Simulation summary

Within LDA, PtGe (P63/mmc) is found to have a Debye characteristic temperature from elastic data of 221.4 K. When PtGe (orthorhombic MnP-type, Pnma) is measured, the Debye temperature is 274 K (ceramic, calorimetric, low-temperature specific heat fit below 6 K).
Within r2SCAN, Co2C (Pbcn) is found to have a Debye characteristic temperature from elastic data of 556.7 K.
Zr2N2O (I4/mmm) was studied in SevenNet-l3i5+D3(BJ) (machine-learned potential), where its Debye characteristic temperature from elastic data equals 341.3 K.
Ca2SnTe3 (P-3m1) was studied in r2SCAN, where its Debye characteristic temperature from elastic data equals 235.9 K.
HfTi2GeO8 (Cmmm) was studied in r2SCAN, where its Debye characteristic temperature from elastic data equals 671.0 K.
Within PBEsol, KZrTe2 (R3m) is found to have a Debye characteristic temperature from elastic data of 213.1 K.
Within PBEsol, BaGe (P-1) is found to have a Debye characteristic temperature from elastic data of 171.7 K.
CrOs3 (Pmmn) was studied in r2SCAN, where its Debye characteristic temperature from elastic data equals 475.6 K.
B3Al4As6Sb (Imm2) was studied in PET-MAD-S 1.6 (machine-learned potential), where its Debye characteristic temperature from elastic data equals 445.6 K.
In3Ga2Sb2As3 (Cm) was studied in MACE-MPA-0 (machine-learned potential), where its Debye characteristic temperature from elastic data equals 217.1 K.
La3Fe2Ge2 (Immm) was studied in PBEsol, where its Debye characteristic temperature from elastic data equals 239.4 K.
Within PBEsol, SnGeO4 (Cmmm) is found to have a Debye characteristic temperature from elastic data of 602.0 K.
Within r2SCAN, CsGdSeS (P2/m) is found to have a Debye characteristic temperature from elastic data of 223.2 K.
Ni2CuAl (P4/mmm) was studied in r2SCAN, where its Debye characteristic temperature from elastic data equals 503.9 K.
Within PET-OMat-S (machine-learned potential), CrAs2 (Pnnm) (remark: not the ground state) is found to have a Debye characteristic temperature from elastic data of 409.5 K.
Within PBEsol, LaPtGaSi (Cmcm) is found to have a Debye characteristic temperature from elastic data of 306.0 K.
Within PBEsol, Y2Ni3 (Cmce) is found to have a Debye characteristic temperature from elastic data of 270.3 K.
Ni2CuSn (P4/mmm) was studied in PBEsol, where its Debye characteristic temperature from elastic data equals 376.8 K.
ZnSc2O (R-3m) was studied in r2SCAN, where its Debye characteristic temperature from elastic data equals 511.6 K.
Within r2SCAN, Sc4GaN5 (I-4m2) is found to have a Debye characteristic temperature from elastic data of 509.2 K.
Heusler TiCo2Ga was studied in PBEsol, where its Debye characteristic temperature from elastic data equals 484.5 K.
Au3TaS3Te (R3m) was studied in PBEsol, where its Debye characteristic temperature from elastic data equals 178.0 K.
ZrNbMo2Si2 (Pmn21) was studied in PBEsol, where its Debye characteristic temperature from elastic data equals 501.0 K.
Within r2SCAN, ScRu2BP (Cmcm) (on the lattice of YRu2BP) is found to have a Debye characteristic temperature from elastic data of 397.2 K.
Within PBEsol, MnWB (P4/mbm) is found to have a Debye characteristic temperature from elastic data of 543.0 K.
Within LDA, KCN (Pmmn) is found to have a Debye characteristic temperature from elastic data of 243.7 K. In the lab, KCN (NaCl type, Fm-3m) shows a Debye temperature of 123 K (from elastic constants).
Within PBEsol, ZnHg2S2Se (C2) is found to have a Debye characteristic temperature from elastic data of 178.4 K.
Within LDA, PbSrSTe (R3m) is found to have a Debye characteristic temperature from elastic data of 222.6 K.
Zr2RhCo (R-3m) was studied in PET-OMat-S (machine-learned potential), where its Debye characteristic temperature from elastic data equals 207.3 K.
Within HSE06, ScWO4 (Cmmm) is found to have a Debye characteristic temperature from elastic data of 555.1 K.
Within PBEsol, Zr3Bi2Sb (Cmcm) is found to have a Debye characteristic temperature from elastic data of 290.2 K.
Ba3Ga2Ge2 (Immm) (constrained to the Ba3Al2Ge2 lattice) was studied in HSE06, where its Debye characteristic temperature from elastic data equals 222.5 K.